Computed values

crystal  space group  system  method  remark  result  lab value
BeCdSiO4  I-4  on the lattice of BeCdGeO4  DFT-HSE06  -  bulk modulus 96 GPa  -
Ru11Si5  Pm-3m  -  DFT-PBEsol  -  lowest optical phonon at the zone centre (negative if imaginary) -34.66 cm⁻¹  -
LiRu2P  Cmcm  -  MACE-MPA-0 (machine-learned potential)  doubtful: it relaxed to a cell whose proportions differ from the given one's by over 8%; without LO-TO splitting  top optical phonon 444 cm⁻¹  -
niobium chromium nitride Nb5CrN6  C2/m  -  DFT-PBEsol  not the ground state  volume 10 Å³ per atom  -
LiCrSe2  P-3m1  -  TPSS  -  volume 18 Å³ per atom  -
WC  P4/nmm  +1.5% biaxial strain in the (100) plane  DFT-r2SCAN  -  density of states within about 0.2 eV of the Fermi level 0.459 states/eV per atom; mean Fermi velocity 7.445 10⁵ m/s; energy relative to the unstrained cell 8.531 meV/atom; mean in-plane stress, positive in tension 8.993 GPa  -
intermetallic Hf3Zr3RuBi2  P-62m  -  DFT (LDA)  -  energy of formation -0.4 eV per atom  -
bismuth(III) bromide (BiBr3)  R-3  -  DFT (LDA)  -  volume 33 Å³ per atom  BiBr3 (C2/m): volume = 36.37 Å³/atom (diffraction)
calcium bismuth indium sulfide Ca2BiInS5  Cmc2_1  pressure: 2 GPa  DFT-PBEsol  -  hole mass (harmonic mean over directions) 0.645 m_e  -
intermetallic Hf3Sn  Pm-3n  -  DFT-HSE06  -  energy of formation -0.2 eV per atom  -
intermetallic TiNb2Ga3  Cmmm  -  DFT-r2SCAN  -  bulk modulus 149 GPa  -
intermetallic HfTaAl  P6_3/mmc  -  DFT-PBEsol  -  elastic constant C33 350.5 GPa; elastic constant C44 62.43 GPa; Poisson's ratio (Hill average) 0.282; longitudinal speed of sound in a polycrystal 4.641 km/s; transverse speed of sound in a polycrystal 2.559 km/s; elastic Debye temperature 324.8 K  -